Compound  Space group  Case  Functional  Remark  Result  lab value
Bi2MgO5  Pbca  -  HSE06 hybrid DFT  -  calculated smallest direct band-gap energy E<sub>g</sub>,dir 1.68 eV  -
NaCd2InTe4  I-42m  -  r2SCAN+rVV10  -  volume 36.0 Å³/atom  -
manganese tungsten oxide (Mn<sub>3</sub>WO<sub>6</sub>)  R-3, no. 148  -  r2SCAN meta-GGA  without LO-TO splitting  top zone-centre optical mode 783 1/cm  -
cesium mercury iodide (CsHgI<sub>3</sub>)  Pmma, no. 51  -  HSE06 hybrid DFT  -  calculated energy gap 2.54 eV  -
YBiAs<sub>2</sub>O<sub>8</sub>  I-4m2, no. 119  -  r2SCAN meta-GGA  -  highest directional κ<sub>L</sub> at 300 K (r2SCAN) 6.75 W/m·K  -
Sr-Rh-Bi compound SrRhBi  P2<sub>1</sub>/c, no. 14  -  G₀W₀@r2SCAN  -  τ<sub>e</sub> at 2 eV (G₀W₀) 8.0 fs; λ<sub>IMFP</sub> of electrons at an energy of 2 eV (G0W0) 2.4 nm; λ<sub>IMFP</sub> of electrons at an energy of 5 eV (G0W0) 0.7 nm; τ<sub>h</sub> at 2 eV (G₀W₀) 4.9 fs; G0W0 hole inelastic mean free path at 2 eV 0.5 nm  -
indium sulfide (In<sub>3</sub>S<sub>4</sub>)  C2/m, no. 12  -  isotropic Eliashberg theory in r2SCAN  -  isotropic Eliashberg T<sub>c</sub> 3.0 K  -
2H-MoTe2  P63/mmc  -  HSE06 with spin-orbit coupling where it matters, over all directions  -  effective mass of electrons 0.53 m_e  -
Ti4CO5  C2/m  -  r2SCAN meta-GGA  -  calculated energy gap 0.00 eV  -
nickel vanadium oxide (NiVO<sub>4</sub>)  C2/m, no. 12  -  r2SCAN+U  -  density 4.32 g/cm³; E<sub>hull</sub> (compound itself excluded from the hull) 125 meV per atom; Fermi-level density of states 0.17 per eV per atom  -
Fe2CoAl  P4/nmm  -  r2SCAN meta-GGA  -  largest site-resolved magnetic moment 2.79 μ_B; magnetization 1.55 T; spin polarization ratio at the Fermi energy (absolute value) 20 %; energy of the lowest non-ferromagnetic order relative to the ferromagnetic state 112 meV per magnetic atom  -
B2 HfCo  Pm-3m  -  r2SCAN meta-GGA  -  calculated energy gap 0.00 eV  -
Co-Ru compound CoRu<sub>8</sub>  I4/mmm, no. 139  -  r2SCAN meta-GGA  -  volume 13.3 Å³/atom  -
A15 IrTi<sub>3</sub>  Pm-3n, no. 223  -  r2SCAN meta-GGA  -  E<sub>p</sub>,mid/E<sub>p</sub>,max of the three principal plasma energies 1; solar absorptance of a flat surface 38 %; daylight transmittance at a film thickness of 10 nm 18 %; −ε<sub>1</sub>/ε<sub>2</sub> at 633 nm 0.20; reflectivity at 633 nm 65 %; polarization contrast in reflectance at 633 nm 0 points  -
CsCl-type BePd  -  -  r2SCAN meta-GGA  -  density 8.61 g/cm³; E<sub>hull</sub> (compound itself excluded from the hull) -43 meV per atom; atomization energy per atom 4.52 eV/atom; Fermi-level density of states 0.47 per eV per atom  density 8.54 g/cm³ (X-ray density)
strontium gold silicide (SrAuSi<sub>3</sub>)  I4mm, no. 107  -  Eliashberg theory (on r2SCAN's linear response, with PBEsol's spin-orbit correction)  -  r2SCAN λ⟨ω²⟩ with spin-orbit correction where applied 304 meV²; α²F-weighted log-average phonon energy from r2SCAN, including any correction for SOC 18.7 meV  -
strontium manganese arsenide (Sr<sub>4</sub>MnAs<sub>4</sub>)  P4<sub>2</sub>/nmc, no. 137  -  r2SCAN meta-GGA  -  modulus of rigidity 24 GPa; Young's modulus E 61 GPa  -
copper chromium oxide (Cu<sub>6</sub>CrO<sub>8</sub>)  Fm-3m, no. 225  -  r2SCAN+U  -  magnetic moment 0.00 μB/atom  -
lanthanum copper antimonide (LaCu<sub>2</sub>Sb<sub>2</sub>)  P4/nmm, no. 129  -  r2SCAN+rVV10  -  density 7.82 g/cm³; E<sub>hull</sub> (compound itself excluded from the hull) 92 meV per atom; atomization energy per atom 4.20 eV/atom; Fermi-level density of states 0.27 per eV per atom  -
TmInB<sub>2</sub>O<sub>6</sub>  R-3, no. 148  -  HSE06 hybrid DFT  -  density 6.10 g/cm³; E<sub>hull</sub> (compound itself excluded from the hull) 16 meV per atom  -
bismuth palladium oxide (BiPd<sub>2</sub>O<sub>4</sub>)  P-1, no. 2  gap: HSE06, wavelength: 193, period: 100, width: 30, height: 150  Meep, on r2SCAN  -  extinction ratio of the wire grid at 193 nm 21.4 dB; transmission of the wire grid at 193 nm 28 %  -
Au-Mn-Al compound Au<sub>2</sub>MnAl  Fm-3m, no. 225  -  r2SCAN meta-GGA  -  magnetic moment 1.03 μB/atom  saturation moment per atom 1.05 μB (L21, spontaneous magnetisation at 4.2 or 5 K)
chalcopyrite zinc silicon arsenide  I-42d, no. 122  -  evGW0  -  calculated energy gap 1.98 eV  band gap 1.74 eV (experimental pseudodirect gap quoted from Landolt-Börnstein)
copper molybdenum oxide (Cu<sub>2</sub>MoO<sub>5</sub>)  C2/m, no. 12  -  HSE06 hybrid DFT  -  static dielectric constant 8.7  -
LiNbO3-type ZnSnO3  R3c  (11-20) surface  r2SCAN meta-GGA  -  ionisation energy 7.20 eV  -
xenotime yttrium phosphate  I4<sub>1</sub>/amd, no. 141  -  r2SCAN0  -  ΔE<sub>f</sub> -3.38 eV/atom  -
hafnium silicide (Hf<sub>3</sub>Si)  Cmcm, no. 63  (130) face  r2SCAN meta-GGA  -  surface energy per unit area 1.89 J/m²  -
lithium strontium aluminum germanide (Li<sub>2</sub>SrAl<sub>2</sub>Ge<sub>2</sub>)  R-3m, no. 166  (10-14) face  r2SCAN meta-GGA  -  surface energy per unit area 0.66 J/m²  -
kesterite-type copper magnesium tin selenide  -  -  r2SCAN meta-GGA  -  magnetic moment 0.00 μB/atom  -
iron silicide (Fe<sub>8</sub>Si)  I4/mmm, no. 139  (001) face  r2SCAN meta-GGA  -  vacuum work function 4.80 eV  -
thallium rhodium fluoride (Tl<sub>3</sub>RhF<sub>6</sub>)  Fm-3m, no. 225  -  r2SCAN+rVV10  -  density 7.60 g/cm³; E<sub>hull</sub> (compound itself excluded from the hull) 33 meV per atom; atomization energy per atom 3.73 eV/atom  -
BiScO3  R3c  -  Boltzmann equation in r2SCAN  -  coherence fraction κ<sub>C</sub>/(κ<sub>P</sub> + κ<sub>C</sub>) at 300 K from r2SCAN BTE calculations 14.79 %; κ<sub>ph</sub> anisotropy (most conductive over least conductive direction) at T = 300 K in r2SCAN 1.04; r2SCAN phonon thermal conductivity κ<sub>ph</sub> in the direction of poorest heat conduction at 300 K 3.35 W/m·K; average frequency-normalised phonon broadening at 300 K at the r2SCAN level 4.5 %; κ<sub>l</sub>,avg (300 K, phonon BTE, r2SCAN) 3.39 W/m·K  -